Cu5Co (P4/mmm) (+1.5% strain applied along the [001] axis) was studied in TASK (remark: doubtful: the run may have ended in a false, metastable or unconverged electronic or spin state), where its maximum local spin moment equals 2.016 μ_B.
Within r²SCAN, VInCaF6 (P312) (-2.25% [0001] uniaxial strain, lateral dimensions fixed) is found to have a maximum local spin moment of 1.648 μ_B.
Within HSE, VYOSe2 (C2/m) (at 2.5 GPa) is found to have a maximum local spin moment of 1.898 μ_B.
CuIn2O4 (P4/ncc) was studied in HISS (remark: not the ground state), where its maximum local spin moment equals 0.718 μ_B.
Within HSE, Pt2PdMnO6 (Cmmm) (remark: not the ground state) is found to have a maximum local spin moment of 4.484 μ_B and an E_mix (ref. MnPt3O6 and MnPd3O6, both Cmmm) of -59.77 meV atom⁻¹.
Within r2SCAN+rVV10, TiTaO4 (I41md) is found to have a maximum local spin moment of 0.675 μ_B.
Within DFT-LDA, ZrNiO3 (R-3) ((10-10) biaxial strain, ε = +1%) is found to have a maximum local spin moment of 1.514 μ_B.
Within rVV10, CaMgVI6 (P312) (-1% biaxial strain in the (0001) plane) is found to have a maximum local spin moment of 2.722 μ_B, an E_strained − E_unstrained of 1.148 meV atom⁻¹ and an average in-plane stress (tensile positive) of -0.522 GPa.
nickel metasilicate (R-3) (-2.25% strain applied along the [0001] axis) was studied in WC, where its maximum local spin moment equals 1.589 μ_B.
Within r2SCAN+rVV10, Cs3RbNi2O4 (Amm2) is found to have a maximum local spin moment of 1.312 μ_B and an E_mix (ref. Cs2NiO2 and Rb2NiO2, both I4/mmm) of 7.539 meV atom⁻¹.
Within LDA+U, cesium hexafluorocobaltate(IV) (Fm-3m) is found to have a maximum local spin moment of 3.463 μ_B.
Within GGA-PBEsol, beta-chromium(II) diphosphate (remark: not the ground state; doubtful: two programs disagree under PBEsol) is found to have a maximum local spin moment of 3.192 μ_B.
Within HSEsol, PtNiBr6 (R-3) (remark: not the ground state) is found to have a maximum local spin moment of 1.586 μ_B.
wolframite-type nickel(II) tungstate ((010) biaxial strain, ε = +0.75%) was studied in B1WC (remark: not the ground state), where its maximum local spin moment equals 1.691 μ_B. Measurements on NiWO4 (P2/c) find an ordered moment of 2.25 μB (for Ni, by neutron diffraction, on a single crystal).
MoCs2OF5 (I4mm) was studied in r²SCAN, where its maximum local spin moment equals 0.534 μ_B.
CuAgF6 (P312) was studied in SCAN+rVV10 (remark: doubtful: the run may have ended in a false, metastable or unconverged electronic or spin state), where its maximum local spin moment equals 0.001 μ_B.